Simulation summary

Q: What does GGA-PBEsol give for tiemannite (HgSe) (remark: without LO-TO splitting)?
A: The highest zone-center phonon is 125 cm⁻¹.
Experimentally, it has a highest zone-centre phonon of 133 cm⁻¹ (90 K, Raman scattering).

Task: estimate the GGA-PBEsol result for L11 PtAg [R-3m, No. 166].
Answer: lowest optical phonon at the zone centre (negative if imaginary) 77.45 cm⁻¹, resistivity from phonons at 300 K (in the basal plane) 3.735 μΩ cm, resistivity from phonons at 300 K (along c) 3.686 μΩ cm, electron-phonon coupling constant λ 0.188 and electrons' mean free path at 300 K 28.38 nm

Q: What does DFT-LDA give for CdS [P6₃mc, No. 186] (on the lattice of CdSe)?
A: The calculated band gap is 0.72 eV.
Experimentally, unstrained CdS (wurtzite, P63mc) has a band gap of 2.42 eV (at Γ).

Task: estimate the DFT-LDA result for Cs₃Br₂Cl [P-3m1, No. 164].
Answer: formation energy -2.11 eV per atom

Task: estimate the GGA-PBEsol result for Pt₂In₃ [P-3m1, No. 164].
Answer: phonon-limited resistivity at 300 K 9.8 μΩ cm

Task: estimate the r²SCAN result for oldhamite (CaS) (at 3 GPa).
Answer: electron effective mass 0.39 electron masses

Q: What does PET-OMAD-S (machine-learned potential) give for In₂NP [R3m, No. 160]?
A: The shear modulus (Hill average) is 34.61 GPa, the Young's modulus (Hill average) is 91.51 GPa, the elastic constant C11 is 134.2 GPa, the elastic constant C12 is 55.05 GPa, the elastic constant C13 is 56.53 GPa and the elastic constant C33 is 170.9 GPa.

Q: What does GGA-PBE give for Nb₂IrCu [Pmm2, No. 25] (on the lattice of Mo2IrCu)?
A: The calculated band gap is 0.00 eV.

Q: What does GGA-PBEsol give for tetragonal CaC₂?
A: The elastic constant C11 is 104.3 GPa, the elastic constant C12 is 31.92 GPa, the elastic constant C13 is 16.98 GPa, the elastic constant C33 is 250.0 GPa and the elastic constant C44 is -2.12 GPa.

Q: What does GGA-PBEsol give for InBP₂ [R3m, No. 160]?
A: The density of states within about 0.2 eV of the Fermi level is 0.100 states/eV per atom, the shear modulus (Hill average) is 42.68 GPa, the Young's modulus (Hill average) is 109.9 GPa, the elastic constant C11 is 119.8 GPa, the elastic constant C12 is 48.24 GPa and the elastic constant C13 is 60.48 GPa.

Q: What does GGA-PBEsol give for Hg₂S [Pn-3m, No. 224]?
A: The density is 6.744 g/cm³, the mean distance to the nearest neighbour is 2.587 Å, the lattice constant a is 5.975 Å and the mean distance from the Hg site to its 2 nearest neighbours is 2.587 Å.

Task: estimate the DFT-LDA result for zinc blende AlN.
Answer: calculated smallest direct gap 4.316 eV
When AlN (F-43m) is measured, the smallest direct gap is 5.93 eV (film, spectroscopic ellipsometry).